PBEsol predicts that Ga1 Li3 (#225) (remark: doubtful) has an average band velocity magnitude at E_F of 8.179 10⁵ m/s. PBE gives ordered Ta0.5Nb0.5P (#25) (remark: doubtful) an average band velocity magnitude at E_F of 3.339 10⁵ m/s. PBE+D3(BJ) gives LiCuF2 (P4/mmm) an average band velocity magnitude at E_F of 2.033 10⁵ m/s. PBEsol predicts that manganese telluride (MnTe) (#194) (ε_biax = +3.6% in the (0001) plane) has an average band velocity magnitude at E_F of 3.099 10⁵ m/s, a maximum site-projected spin moment of 3.691 μB, a strain energy E_s of 10.38 meV per atom and an average in-plane stress (tensile positive) of 2.433 GPa. In experiments on MnTe (P63/mmc), the ordered moment is 4.62 μB (for Mn, at 2 K, by neutron diffraction, on a single crystal). optB88-vdW predicts that Bi1 F1 Sn1 (#156) (remark: doubtful) has an average band velocity magnitude at E_F of 5.625 10⁵ m/s. PBE+D3(BJ) gives C1 Hf1 Pb1 Sn1 (#25) (in the unit cell of PbVCSn) (remark: doubtful) an average band velocity magnitude at E_F of 4.766 10⁵ m/s. PW91 gives 4H-silver (#194) (+6.75% [1-100]/[0001] shear strain) (remark: doubtful) an average band velocity magnitude at E_F of 12.99 10⁵ m/s. LDA gives SnSe (P63/mmc) an average band velocity magnitude at E_F of 6.942 10⁵ m/s. PBE+D3 predicts that Sb (P63/mmc) has an average band velocity magnitude at E_F of 10.31 10⁵ m/s. TPSS gives ordered NbAs0.5P0.5 (#44) (ε_biax = -0.8% in the (001) plane) (remark: doubtful) an average band velocity magnitude at E_F of 3.317 10⁵ m/s. PBE gives Mg1 Si3 (#187) (remark: doubtful) an average band velocity magnitude at E_F of 11.64 10⁵ m/s. LAK predicts that 4H-copper (#194) (remark: doubtful) has an average band velocity magnitude at E_F of 10.86 10⁵ m/s. PBE gives Ag1 Al1 (#166) (remark: doubtful) an average band velocity magnitude at E_F of 8.521 10⁵ m/s. WC gives Li1 Mo1 Ta2 (#225) (in the unit cell of Ta2MoZn) (remark: doubtful) an average band velocity magnitude at E_F of 3.656 10⁵ m/s. r²SCAN gives InAlNSb (R3m) (remark: doubtful) an average band velocity magnitude at E_F of 4.285 10⁵ m/s. PBE predicts that Al1 Co2 Ti1 (#123) (ε_biax = +3% in the (110) plane) has an average band velocity magnitude at E_F of 2.793 10⁵ m/s, a spin polarization P close to the Fermi level of 50.83 % and a strain energy E_s of 19.48 meV per atom. vdW-DF-C09 gives Ag2 Cu1 Sn1 (#156) (P = 5 GPa) (remark: doubtful) an average band velocity magnitude at E_F of 10.46 10⁵ m/s. LDA predicts that Ag1 Zr2 (#139) (in the unit cell of CuZr2) (remark: doubtful) has an average band velocity magnitude at E_F of 4.712 10⁵ m/s. PBEsol predicts that Cd1 S2 Sn1 (#99) has an average band velocity magnitude at E_F of 3.970 10⁵ m/s. TPSS predicts that rock-salt AgF (Fm-3m) has an average band velocity magnitude at E_F of 2.160 10⁵ m/s. PBE+D3(BJ) gives calcium digermanide (CaGe2) (#65) (remark: doubtful) an average band velocity magnitude at E_F of 7.439 10⁵ m/s. PBE gives OsO3 (Pm-3m) an average band velocity magnitude at E_F of 6.812 10⁵ m/s, a G_H of 116.2 GPa, a Young's modulus E in the Hill approximation of 298.6 GPa, a c11 of 566.8 GPa, a c12 of 64.25 GPa and a c44 of 65.23 GPa. PBEsol predicts that Ag1 In3 (#123) has an average band velocity magnitude at E_F of 9.722 10⁵ m/s. PBEsol predicts that La3 Mg1 (#221) (remark: doubtful) has an average band velocity magnitude at E_F of 3.733 10⁵ m/s. PBEsol+SOC predicts that Hf1 Hg1 N1 Sb1 (#156) has an average band velocity magnitude at E_F of 2.221 10⁵ m/s. PBE predicts that W2Ta (P-3m1) (on the lattice of W2Mo) (remark: doubtful) has an average band velocity magnitude at E_F of 7.694 10⁵ m/s. LDA predicts that Mo1 N2 V1 (#123) (P = 3 GPa) (remark: doubtful) has an average band velocity magnitude at E_F of 4.028 10⁵ m/s and a maximum site-projected spin moment of 0.000 μB. PBEsol predicts that C1 N1 Nb2 (#123) (+2.25% [110]/[001] shear strain) has an average band velocity magnitude at E_F of 7.942 10⁵ m/s, a strain energy E_s of 2.455 meV per atom and a shear component of the stress tensor of 3.269 GPa. PW91 gives Pd3 Rh1 (#221) (remark: doubtful) an average band velocity magnitude at E_F of 2.477 10⁵ m/s. r2SCAN+rVV10 predicts that simple cubic bismuth (remark: doubtful) has an average band velocity magnitude at E_F of 17.32 10⁵ m/s. AM05 predicts that ordered Hf0.5Zr0.5N (#187) (remark: doubtful) has an average band velocity magnitude at E_F of 5.754 10⁵ m/s. PBEsol predicts that ordered MnS0.5Te0.5 (#166) (under uniaxial strain of -2.4% in the [0001] direction) has an average band velocity magnitude at E_F of 2.411 10⁵ m/s, a maximum site-projected spin moment of 3.621 μB, a strain energy E_s of 2.349 meV per atom and a tension-positive uniaxial stress of -1.679 GPa.